With rev-vdW-DF2, we obtain for monoclinic CuTe5 (No. 12) a ΔHf of 0.02 eV atom⁻¹.
Calculations on orthorhombic BeI2 (No. 33) with r2SCAN yield a ΔHf of -0.65 eV atom⁻¹. Experiment gives BeI2 (phase not stated) a formation enthalpy of -192.5 kJ/mol (298.15 K).
With r2SCAN+rVV10, we obtain for orthorhombic BaBeC2N4 (No. 62) a ΔHf of -0.81 eV atom⁻¹.
Calculations on BaV2O6 (C2/m) with r2SCAN+rVV10 yield a ΔHf of -2.84 eV atom⁻¹. In the lab, BaV2O6 (C222) shows a formation enthalpy of -2280 kJ/mol (298 K, thermochemical tables).
Calculations on orthorhombic N4S3Th4 (No. 38) with r2SCAN yield a ΔHf of -2.05 eV atom⁻¹.
With r2SCAN, we obtain for tetragonal GeHf2O8Ti (No. 82) a ΔHf of -3.19 eV atom⁻¹.
Calculations on Cu2BeGeS4 (I-42m) with r2SCAN yield a ΔHf of -0.59 eV atom⁻¹.
Calculations on orthorhombic LiLuO4Si (No. 62) with r2SCANh yield a ΔHf of -3.27 eV atom⁻¹.
With r2SCAN+U, we obtain for monoclinic HfO6V2 (No. 12) a ΔHf of -2.89 eV atom⁻¹.
With r2SCAN, we obtain for tetragonal Al8GaK3 (No. 119) a ΔHf of -0.05 eV atom⁻¹.
Calculations on orthorhombic B3FeNi2 (No. 63) with r2SCAN yield a ΔHf of -0.26 eV atom⁻¹.
With HSE06, we obtain for orthorhombic AlLiMo2O8W (No. 36) a ΔHf of -2.23 eV atom⁻¹.